Simulation summary

Formula & Symmetry & System & Method & Remark & Result & experiment \\
\hline
In2Ga3AlN6 & Cm & +0.75% biaxial strain in the (100) plane & DFT (PBEsol) & - & volume 12.7 Å³/atom & - \\
hieratite (K2SiF6) & - & - & DFT (PBEsol) & - & volume 14.7 Å³/atom & volume = 14.95 Å³/atom (298 K, diffraction) \\
CeCuSiH & P-3m1 & - & SevenNet-l3i5+D3(BJ) (machine-learned potential) & without LO-TO splitting & highest zone-center phonon frequency 1290 cm-1 & - \\
MoRe & Pm-3m & - & PW91 & doubtful: it includes the strain energy of another functional's geometry & energy relative to the Cmm2 structure -22.43 meV/atom & - \\
Li4CuCoO4 & P2/m & biaxially strained by +1% in the (001) plane, cell otherwise fixed & RPBE & - & net magnetic moment 0.12 μB/atom & - \\
LaYN2 & P4/mmm & - & WC & - & density of states within about 0.4 eV of the Fermi level 0.133 states/eV per atom; energy relative to the C2/m order 37.76 meV/atom & - \\
BaCaTi2O6 & P4mm & - & DFT (PBE) & - & formation energy -3.10 eV/atom & - \\
ZrPtGe & F-43m & - & DFT (PBEsol) & - & volume 19.2 Å³/atom & ZrPtGe (Pnma): volume = 16.91 Å³/atom (295 K, diffraction) \\
WTaTe4 & - & sheet & DFT (PBEsol) & - & formation energy -0.20 eV/atom & - \\
SrAl2HfO6 & R32 & - & DFT (r2SCAN) & - & formation energy -3.34 eV/atom & - \\
NbP & I41md & (001) biaxial strain, ε = +1% & DFT (PBE) & - & lowest optical phonon at the zone centre (negative if imaginary) 177.0 cm⁻¹ & - \\
CdSn4S5 & I4/mmm & (001) biaxial strain, ε = -0.75% & DFT (PBEsol) & - & energy relative to the unstrained cell 1.356 meV/atom; mean in-plane stress, positive in tension -1.159 GPa & - \\
ordered CoGe0.25Si0.75 & R3 & (0001) biaxial strain, ε = +1% & MACE-MPA-0 (machine-learned potential) & - & energy relative to the unstrained cell 2.917 meV/atom; mean in-plane stress, positive in tension 4.116 GPa & - \\
TaTiSe4 & P-3m1 & - & vdW-DF & - & density of states within about 0.4 eV of the Fermi level 0.536 states/eV per atom & - \\
ullmannite NiSbS & - & (001) biaxial strain, ε = +0.8% & DFT (PBE) & - & density of states within about 0.4 eV of the Fermi level 0.450 states/eV per atom & - \\
fluorite-type SrCl2 & Fm-3m & - & GW (G0W0 from PBE) & - & calculated band gap 7.79 eV & band gap = 7.5 eV (Cl K and L2) \\
Na2TaNbO6 & Fm-3m & -1% uniaxial strain along [110] & DFT (r2SCAN) & - & volume 12.3 Å³/atom & - \\
HfNbO4 & P-4m2 & - & PET-OMat-S (machine-learned potential) & - & volume 11.1 Å³/atom & - \\
TaNb2TiCo8 & P3m1 & under uniaxial strain of +1.5% in the [0001] direction & DFT (PBE) & - & density of states within about 0.4 eV of the Fermi level 1.508 states/eV per atom; spin polarisation near the Fermi level -9.84 %; largest spin moment on one atom 0.752 μB; energy relative to the unstrained cell 2.666 meV/atom; uniaxial stress, positive in tension 4.361 GPa & - \\
CsTiCl3 & P63/mmc & (0001) biaxial strain, ε = -1% & PET-OMat-S (machine-learned potential) & - & volume 28.4 Å³/atom & - \\
FePt2Ni & P2/m & - & DFT (LDA) & doubtful: it includes the strain energy of another functional's geometry & formation energy -0.07 eV/atom & - \\
cubic perovskite SrZrO3 & - & - & WC & - & shear modulus (Hill average) 93.88 GPa; Young's modulus (Hill average) 236.5 GPa; elastic constant C11 341.8 GPa; elastic constant C12 75.14 GPa; elastic constant C44 74.00 GPa & SrZrO3 (perovskite, Pnma): Young's modulus = 170 GPa \\
RuCo2Si6 & Immm & - & PET-OMat-S (machine-learned potential) & - & shear modulus (Hill average) 39.38 GPa; Young's modulus (Hill average) 109.7 GPa & - \\
CaMgO2 & Imma & - & revPBE+D3(BJ) & doubtful: it includes the strain energy of another functional's geometry & energy relative to the P4/mmm order -35.84 meV/atom & - \\
HfTiZr2O8 & I-42m & +1% biaxial strain in the (100) plane & DFT (PBEsol) & - & mean electron effective mass 2.92 m_e & - \\
Ta2TiVC4 & P2/m & (001) biaxial strain, ε = +2% & DFT (PBEsol) & - & density of states within about 0.2 eV of the Fermi level 0.413 states/eV per atom; energy relative to the unstrained cell 15.34 meV/atom; mean in-plane stress, positive in tension 11.98 GPa & - \\
alpha-Si3N4 & - & biaxially strained by +2.4% in the (0001) plane, cell otherwise fixed & DFT (LDA) & - & mean electron effective mass 0.75 m_e & Si3N4 (amorphous): electron mass = 0.5 m_e (film, approximate value) \\
RuTaO4 & Cmmm & P = 5 GPa & DFT (PBE) & - & lattice constant a 6.529 Å; lattice constant b 6.628 Å; lattice constant c 3.118 Å; density 8.517 g/cm³; mean distance to the nearest neighbour 2.001 Å; mean distance from the Ta site to its 6 nearest neighbours 2.006 Å & - \\
Ag2CoGeO4 & P-3m1 & biaxially strained by +2% in the (10-10) plane, cell otherwise fixed & PBE+D3(BJ) & - & mean distance to the nearest neighbour 2.014 Å; shortest distance from Co to its first shell of neighbours 1.903 Å; longest distance from Co to its first shell of neighbours 1.917 Å & - \\
CeB6 & Pm-3m & - & DFT (PBEsol) & doubtful & density of states within about 0.2 eV of the Fermi level 0.719 states/eV per atom; spin polarisation near the Fermi level 55.93 % & - \\
GeSi13 & Cm & -4.5% biaxial strain in the (001) plane & DFT (PBEsol) & - & energy relative to the unstrained cell 50.29 meV/atom; mean in-plane stress, positive in tension -8.943 GPa & - \\
Ge & - & - & DFT (r2SCAN) & - & calculated smallest direct gap 0.293 eV & - \\